DFT results

We ran r²SCAN+rVV10 on (NH4)2S5 (P2_1/c, no. 14) and found that its cell volume per atom is 12.8 Å³/atom. Experimentally, it has a volume of 13.35 Å³/atom (diffraction).